Calculated properties

We ran PET-MAD-S 1.6 (machine-learned potential) on GaAl2Sb3 [Cmc21, No. 36] and found that its V/N is 29.3 Å3/atom.

We ran PET-OMat-S (machine-learned potential) on ScNiCuZn [F-43m, No. 216] and found that its V/N is 14.3 Å3/atom.

We ran GGA-PBEsol on TaNb3 [P4/nmm] and found that its V/N is 17.5 Å3/atom.

We ran PET-MAD-S 1.6+D3(BJ) (machine-learned potential) on CdZn2O3 [Imm2] and found that its V/N is 12.9 Å3/atom.

We ran GGA-PBEsol on Ag2Ga2S3Te [C2, No. 5] ((001) in-plane biaxial strain of +1.5%) and found that its V/N is 23.2 Å3/atom.

When Sr2ZnCd3Ga2Si2 [C2, No. 5] is calculated with r²SCAN, the V/N is 22.0 Å3/atom.

We ran r²SCAN on MoSi2-type Ti2Pd [I4/mmm, No. 139] (uniaxial [100] strain of -2.25%) and found that its V/N is 15.8 Å3/atom. As measured, unstrained Ti2Pd (I4/mmm) has a volume of 16.00 Å³/atom (diffraction).

When MnNi5Sn2N2 [I4/mmm, No. 139] is calculated with SevenNet-l3i5 (machine-learned potential), the V/N is 12.0 Å3/atom.

We ran GGA-PBEsol on Ti3Ni2Ga [P4/mmm, No. 123] and found that its V/N is 13.8 Å3/atom.

When AuAgCu2 [I4/mmm, No. 139] is calculated with PET-MAD-S 1.6 (machine-learned potential), the V/N is 14.5 Å3/atom.

We ran GGA-PBEsol on indium phosphide (InP) ((110) in-plane biaxial strain of +1%) and found that its V/N is 25.7 Å3/atom. In the lab, unstrained InP (F-43m) shows a volume of 25.41 Å³/atom (diffraction).

When Cd2Zn3Se3Te2 [R3m, No. 160] is calculated with vdW-DF-cx, the V/N is 28.0 Å3/atom.

When CsScS2 [P63/mmc, No. 194] is calculated with r²SCAN, the V/N is 25.9 Å3/atom.

When lead(II) oxide (PbO) [Pnma, No. 62] (under an applied pressure of 3 GPa) is calculated with rev-vdW-DF2 (remark: doubtful), the V/N is 17.3 Å3/atom. In the lab, PbO (P4/nmm) at ambient pressure shows a volume of 19.63 Å³/atom (78 K, diffraction).

When InAlPAs [P3m1, No. 156] is calculated with GGA-PBEsol, the V/N is 24.1 Å3/atom.

We ran optB88-vdW on Y4RuCo [I422, No. 97] and found that its V/N is 23.6 Å3/atom.